SnTi₂Ba₃O₉ (Cmmm, No. 65); r²SCAN; mean atomic volume: 13.2 A^3/atom
cubic SrHfO3 (Pm-3m); GGA-PBE; mean atomic volume: 14.2 A^3/atom
cubic potassium hexabromotellurate; GGA-PBEsol; mean atomic volume: 33.3 A^3/atom; vs experiment: volume = 34.47 Å³/atom (diffraction)
MoTi₃CrN₅ (I4mm, No. 107); PET-OMat-S (machine-learned potential) (remark: not the ground state); mean atomic volume: 9.5 A^3/atom
rutile hafnium oxide, biaxially strained by +0.8% in the (001) plane; GGA-PBEsol; mean atomic volume: 12.5 A^3/atom; vs experiment: unstrained HfO2 (P21/c): volume = 11.53 Å³/atom (diffraction)
CdHgSe₂ (P3m1, No. 156), at 4 GPa; MS2; mean atomic volume: 27.1 A^3/atom
MgCuHgO₃ (Pmm2, No. 25), at 12 GPa; AM05; mean atomic volume: 10.3 A^3/atom
Mo5Ge3 (P63/mcm); r²SCAN; mean atomic volume: 15.2 A^3/atom
SnGeO₂ (R3̄m, No. 166); MACE-MPA-0 (machine-learned potential); mean atomic volume: 15.3 A^3/atom
TaHfC₂ (R3̄m, No. 166); PET-OMAD-S (machine-learned potential); mean atomic volume: 11.5 A^3/atom
Nb2Si3C5 (R3m), at 2 GPa; PET-MAD-S 1.6 (machine-learned potential); mean atomic volume: 11.7 A^3/atom
PtZrGe (F4̄3m, No. 216); PET-MAD-S 1.6 (machine-learned potential); mean atomic volume: 19.6 A^3/atom; vs experiment: PtZrGe (Pnma): volume = 16.91 Å³/atom (295 K, diffraction)
SiGa (P6₃mc, No. 186); r²SCAN; mean atomic volume: 21.2 A^3/atom
TaHfCSi (R3m, No. 160); PET-MAD-S 1.6 (machine-learned potential); mean atomic volume: 14.6 A^3/atom
Al₂Ag₂Se₃Te (C2, No. 5); GGA-PBE; mean atomic volume: 26.7 A^3/atom
Ge₃Si₃N₈ (Imm2, No. 44); PET-MAD-S 1.6 (machine-learned potential); mean atomic volume: 9.0 A^3/atom